Benchmark for KSrVO4 (P212121)

### Volume
| source | value | notes |
|---|---|---|
| PBE+U | 16.2 Å³/atom | calculated |
| r2SCAN+rVV10 | 15.14 Å³/atom | calculated |
| r2SCAN | 15.41 Å³/atom | calculated |
| measured | 15.72 Å³/atom | diffraction |